With revPBE, we obtain for MgCdSn2O6 [R3] (at 16 GPa) a theoretical Eg of 2.1 eV.
With r2SCAN meta-GGA, we obtain for ZnMnO₂ [P3m1] (spin-unpolarized) a D(E) averaged from about 0.4 eV below to about 0.4 eV above EF of 0.635 states/eV per atom.
With LAK, we obtain for Pd₂Fe₃Re₃ [Amm2] a magnetization M of 0.9 μ_B/atom.
With PET-OMat-S (machine-learned potential), we obtain for Ga₂Y [P6/mmm] an elastic stiffness coefficient c44 of 55.73 GPa, an isotropic Poisson ratio (VRH) of 0.206, an aggregate compressional wave velocity VP of 4.704 km s⁻¹, a transverse acoustic velocity vT in polycrystalline form of 2.862 km s⁻¹ and a Debye temperature derived from elastic moduli of 340.4 K.
Calculations on HgInGaTe4 [Aem2] with DFT (PBEsol) yield a V/N of 33 A^3/atom.
With r2SCAN meta-GGA, we obtain for AlB₃N₄ [Imm2] an average electron effective mass of 0.50 mₑ.
With LDA (VWN), we obtain for δ-Ni2Al3 [P-3m1] a D(E) averaged from about 0.2 eV below to about 0.2 eV above EF of 0.274 states/eV per atom.
Experimentally, unstrained SrKCO3F (P-6m2) has a volume of 16.07 Å³/atom (293 K, diffraction). With PET-OMat-S+D3(BJ) (machine-learned potential), we obtain for SrKCO₃F [P6̄m2] (ε_biax = -2% in the (0001) plane) a V/N of 16 A^3/atom.
With r2SCAN meta-GGA, we obtain for AlTlPAs [P3m1] a lowest optical phonon frequency at Γ (imaginary shown as negative) of 54.84 cm⁻¹.
With DFT (PBE), we obtain for CdLi₂SiO₄ [C222₁] (+1.5% [001] uniaxial strain, lateral dimensions fixed) an average electron effective mass of 0.48 mₑ.
With DFT (PBE), we obtain for SnGe4Si [P3m1] (remark: without LO-TO splitting) a highest phonon wavenumber at q = 0 (without LO–TO splitting) of 368 cm⁻¹.
Calculations on ZrMnO₃ [R3c] with r2SCAN meta-GGA (remark: not the ground state; doubtful) yield a hole effective mass (harmonic mean over directions) of 2.592 mₑ.
With DFT-LDA, we obtain for Hf₂Si₃C₅ [R3m] a D(E) averaged from about 0.2 eV below to about 0.2 eV above EF of 0.275 states/eV per atom.
With DFT (PBEsol), we obtain for BiLiO₃ [R3̄c] (remark: doubtful) a hole effective mass (harmonic mean over directions) of 2.998 mₑ.
With SevenNet-0 (machine-learned potential), we obtain for Zr₅Hf₂N₇ [R3̄m] (remark: without LO-TO splitting) a highest phonon wavenumber at q = 0 (without LO–TO splitting) of 498 cm⁻¹.
With DFT (PBEsol), we obtain for vacancy-ordered double perovskite TiRb₂Cl₆ [Fm3̄m] a lowest optical phonon frequency at Γ (imaginary shown as negative) of 42.91 cm⁻¹.
Calculations on VWNb₂O₈ [Pmmm] with DFT (PBEsol) yield a theoretical Eg of 0.0 eV.
With PBE+D3(BJ), we obtain for WNbSSe₃ [P3m1] (ε_biax = -2% in the (0001) plane) an εzz (z normal to the (0001) plane) of 0.762 %.
Calculations on B3P2Sb [Imm2] with PBE+D3(BJ) yield a theoretical Eg (direct) of 0.849 eV.
With DFT-LDA, we obtain for TiZrN₂O [Cc] an average electron effective mass of 1.31 mₑ.
Experiment gives FeAsS (P21/c) a band gap of 0.78 eV. Calculations on FeAsS [P2₁/c] with GW (G0W0 from PBE) yield a theoretical Eg (direct) of 1.167 eV.
With DFT (PBE), we obtain for Ti₃Hf₂N₅ [R3̄m] ((0001)-plane biaxial strain: +2%, cell clamped out of plane) a D(E) averaged from about 0.2 eV below to about 0.2 eV above EF of 0.424 states/eV per atom, an E_strain of 15.04 meV per atom and an average in-plane normal stress (+ tensile, − compressive) of 11.29 GPa.
With DFT (PBEsol), we obtain for CdAuPdPt [P2/m] (ε_biax = +1.5% in the (001) plane) a V/N of 16 A^3/atom.
Calculations on NaMgGaO3 [C2/c] with DFT (PBEsol) yield a lowest optical phonon frequency at Γ (imaginary shown as negative) of -108.5 cm⁻¹.
Calculations on SnGeSi₂O₈ [Pm] (+2.4% [001] uniaxial strain, lateral dimensions fixed) with DFT (PBEsol) yield an average electron effective mass of 0.31 mₑ.
Calculations on NbTaLi₂O₆ [R3̄] (ε_biax = +3% in the (0001) plane) with MACE-MPA-0 (machine-learned potential) (remark: without LO-TO splitting) yield a highest phonon wavenumber at q = 0 (without LO–TO splitting) of 869 cm⁻¹.
Experiment gives Si0.5Ge0.5 (diamond-type random alloy, Fd-3m) a highest zone-centre phonon of 490 cm⁻¹ (film, 300 K, Raman scattering). With MACE-MPA-0 (machine-learned potential), we obtain for SiGe [I-4m2] (+1% uniaxial strain along [110]) (remark: without LO-TO splitting) a highest phonon wavenumber at q = 0 (without LO–TO splitting) of 412 cm⁻¹.
With AM05, we obtain for HfMgO₃ [I4/mcm] an average electron effective mass of 0.33 mₑ.
With DFT (PBE), we obtain for Zn₇MgO₈ [R3m] a V/N of 12 A^3/atom.
With HSE06@PBE, we obtain for PbB₂GeO₆ [R3̄] a theoretical Eg of 5.0 eV.
When Sc2O3 (body-centred cubic, Ia-3) is measured, the density is 3.864 g/cm³. With DFT (PBE), we obtain for Sc2O3 [R3m] a mass density of 3.648 g/cc, an average distance from each atom to its closest neighbor of 2.067 Å, a cell parameter a of 3.421 Å, a c-axis lattice parameter of 18.59 Å and an average distance from the Sc site to its first coordination shell of 2.130 Å.
With r2SCAN meta-GGA, we obtain for Ti₂FeCdO₆ [Pmc2₁] a maximum atom-resolved spin moment of 3.670 μ_B.